With HSE06, we obtain for a free-standing 2D crystal of nickel(II) fluoride a largest spin moment on one atom of 1.790 μB. With PBEsol, we obtain for TiCoAl2 in P4/mmm a volume of 13.6 Å³ per atom. With LAK, we obtain for YScAlN3 in P3m1 a hole mass (harmonic mean over directions) of 0.459 m_e. Calculations on a free-standing 2D crystal of tin monoxide (biaxially strained in plane by -1%) with PBEsol (remark: without LO-TO splitting) yield a highest zone-center phonon frequency of 536 cm⁻¹. Calculations on aluminum tantalate in Pbcn (-1% uniaxial deformation along [010]) with PET-OMat-S (machine-learned potential) yield a volume of 10.2 Å³ per atom. In experiments on unstrained AlTaO4 (Pbcn), the volume is 10.06 Å³/atom (diffraction). With r2SCAN, we obtain for sodium carbonate in C2/m (+3% biaxial strain parallel to (001)) a lattice constant a of 9.076 Å, a lattice constant b of 5.434 Å, a lattice constant c of 5.810 Å, a density of 2.526 g/cm³, a mean distance to the nearest neighbour of 1.667 Å and a shortest distance from O to its first shell of neighbours of 1.289 Å. Experimentally, Na2CO3 (C2/m) has a = 8.92, b = 5.245, c = 6.05 Å (single crystal, 295 K, single-crystal X-ray diffraction, on the paper's own axes). Experimentally, unstrained Na2CO3 (C2/m) has a density of 2.54 g/cm³ (298 K). With PBE, we obtain for MgSnO2 in P-6m2 (at the lattice parameters of MgZnO2) an elastic constant C44 of 12.84 GPa. With PBE+D2, we obtain for aluminum nitride (-2% uniaxial deformation along [0001]) (remark: without LO-TO splitting) a highest zone-center phonon frequency of 739 cm⁻¹. Experiment gives AlN (F-43m) a highest zone-centre phonon of 646 cm⁻¹ (film, infrared spectroscopic ellipsometry). With PBE, we obtain for ordered Ni2Si0.25Ge0.75 in P-6m2 (under 12 GPa) a volume of 11.1 Å³ per atom. Calculations on manganese phosphide in Pnma with PBEsol yield a density of 6.444 g/cm³, a mean distance to the nearest neighbour of 2.238 Å, a lattice constant a of 5.248 Å, a lattice constant b of 2.899 Å, a lattice constant c of 5.820 Å and a mean distance from the Mn site to its 6 nearest neighbours of 2.283 Å. Experimentally, it has a density of 5.706 g/cm³ (X-ray) and a = 5.251, b = 3.167, c = 5.91 Å (single crystal, 298 K, single-crystal X-ray diffraction, on the paper's own axes). With PBEsol+D3, we obtain for zinc blende germanium carbide a volume of 11.9 Å³ per atom. Calculations on ordered CdSe0.5Te0.5 in R3m with PBEsol (remark: without LO-TO splitting) yield a highest zone-center phonon frequency of 176 cm⁻¹. With PBE+D3(BJ), we obtain for α-quartz silica in P3121 (-1.5% biaxial strain parallel to (0001)) a mean electron effective mass of 0.49 electron masses. Experiment gives SiO2 (amorphous) an electron mass of 0.5 m_e (film, tunnelling effective mass, thermally grown thin oxide, Fowler-Nordheim tunnelling). Calculations on Cu2In2S3Se in C2 with PBEsol yield a volume of 21.6 Å³ per atom. With revPBE, we obtain for ScGaAl2N4 in P4/mmm a calculated band gap of 0.86 eV. With PBEsol, we obtain for Li2BiNbO6 in Amm2 (remark: doubtful: the gap is so narrow that the bands may be crossed or inverted) a calculated band gap of 0.12 eV. Calculations on Ta5V2Fe6 in R-3m with PBE yield a lattice constant a of 4.886 Å and a lattice constant c of 26.40 Å. With PBE, we obtain for cubic double perovskite ScBa2TaO6 (100% unlike-species pairs, P4/mmm ordering) an energy relative to the Pmm2 order of -56.62 meV/atom. Calculations on Ta5C6 in P63/mcm with PET-OMAD-S (machine-learned potential) yield an elastic constant C44 of 149.6 GPa. Calculations on PbSiGe2 in P3m1 (at 1.5 GPa) with PBE yield a change in volume of -2.808 %. Calculations on MgScGaO4 in R3m (-1.6% biaxial strain parallel to (0001)) with PBEsol (remark: doubtful) yield a hole mass (harmonic mean over directions) of 1.496 m_e. Calculations on ordered Ge0.5Si0.5O2 in F-43m with PBE (remark: doubtful) yield a formation energy of -2.14 eV per atom. Calculations on beta-stannous fluoride in P212121 with PBEsol yield a static dielectric constant of 17.4. Calculations on Ru4SiPd in P-6m2 (at the lattice parameters of Ru4SiGe) with PBE yield a calculated band gap of 0.00 eV.